DFT results

formula	space group	case	functional	remark	result	experimental value
Tl3Cu3Ta2S8	P1	Se substituting for S (site 1 of 4), 1 in 16	SevenNet-0 (machine-learned potential)	-	substitution energy 0.21 eV	-
CoGe₂Zr₂	C2/m, #12	(0 1 0) surface, 7.9 Å film	DFT-PBEsol	-	surface energy per unit area 2.28 J m-2	-
Co₂NiPd	P-6m2, #187	neutral V_Ni center, 36-atom cell, from the pure elements	DFT (r2SCAN)	-	formation enthalpy 1.69 eV	-
CaSc₂Zn₉	C2/m, #12	(1 0 0) surface, 8.5 Å film	SG4	doubtful: it includes the strain energy of another functional's geometry	surface energy per unit area 1.36 J m-2	-
Hf₂Mg₂Pt₃	R-3m, #166	(10-11) surface, 3.9 Å film	r2SCAN+D3(BJ)-ATM	-	surface energy per unit area 1.94 J m-2	-
Cu3V2O8	P21/c	W substituting for V, 1 in 4	hybrid DFT (HSE06)	not the ground state; doubtful	theoretical max. energy gap near E_F 1.376 eV	undoped Cu3V2O8 (P-1): band gap = 2.18 eV (powder, diffuse reflectance)
CuHgIS	Pna2₁, #33	-	DD-RSH-CAM	-	theoretical max. energy gap near E_F 2.260 eV; theoretical energy of the lowest unoccupied state relative to the highest occupied state 2.260 eV	-
Co₄NiRu	Amm2, #38	(0 1 0) surface, 5.0 Å film	DFT (r2SCAN)	doubtful	surface energy per unit area 2.45 J m-2	-